Simulation summary

When dolerophanite (copper oxysulfate) is calculated with r2SCAN meta-GGA, the total magnetic moment per atom is 0.12 μB per atom. In experiments on CuS0.5O2.5 (alloy, C2/m), the saturation moment per atom is 0.0575 μB (along b, 1.5 K, neutron diffraction).
We ran HSE06 hybrid DFT on NaH (Fm-3m) and found that its calculated smallest direct band-gap energy E$_g$,dir is 5.80 eV.
When Heusler Ni$_2$NbGa (#225) is calculated with r2SCAN meta-GGA, the atomization energy per atom is 4.98 eV atom⁻¹.
We ran r2SCAN+rVV10 on tetragonal lanthanum oxytelluride (#139) and found that its unit cell dimension a is 4.116 Å and its c lattice constant is 13.059 Å. As measured, La2O2Te (I4/mmm) has a = 4.113, c = 13.08 Å (diffraction).